First-principles data

Ga3PAsSb in #44, lattice fixed to that of Al3PAsSb; sX-LDA; computed E_gap 0.6 eV
MnCo in #221, +3.6% equibiaxial strain in (110); DFT-PBEsol; magnetization M 2.0 μ_B/atom
TaIr2In in #139; hybrid DFT (HSE06); DOS within ~0.2 eV of EF 0.086 states/eV per atom
hexagonal gallium(III) nitride; GFN1-xTB (tight binding); average volume per atom 13 Å^3/atom [measured: volume 11.52 Å³/atom (diffraction)]
Ba2Er2O5 in #12, (010) biaxial strain, ε∥ = +2.25%, ε⊥ = 0; hybrid DFT (HSE06); magnetization M 0.7 μ_B/atom
Ti4AlGeN2 in #187; DFT (r2SCAN); formation energy from the elements -1.3 eV/atom
L12 TiPd3 in #221, +1% equibiaxial strain in (001); revTPSS; computed E_gap 0.0 eV
Cd4Hg2SSe5 in #156; PET-OMat-S (machine-learned potential); average volume per atom 30 Å^3/atom
Ti2GaO in R3m; HISS; computed E_gap 0.0 eV
Nb2TaV3 in R-3m; DFT (r2SCAN); computed E_gap 0.0 eV
Sr2CoO2Cl2 in #139; SevenNet-l3i5 (machine-learned potential); average volume per atom 18 Å^3/atom
K3Au2I in #123; SevenNet-0 (machine-learned potential); bulk modulus B0 15 GPa
SrAgTeCl in #129; hybrid DFT (HSE06); computed minimum direct band gap 2.305 eV
Mn3FeNi2Ge2 in #69; DFT (r2SCAN); ρ_calc 8.144 g cm⁻³; mean nearest-neighbour (NN) spacing 2.572 Å; cell parameter a 7.200 Å; unit-cell edge length b 7.347 Å; cell parameter along the c axis 7.452 Å; average nearest-neighbor distance around Mn (CN = 12) 2.593 Å
Mg5Y in #123; hybrid DFT (HSE06); average volume per atom 24 Å^3/atom
MgAg2SiS4 in #82; r2SCAN+rVV10; average volume per atom 21 Å^3/atom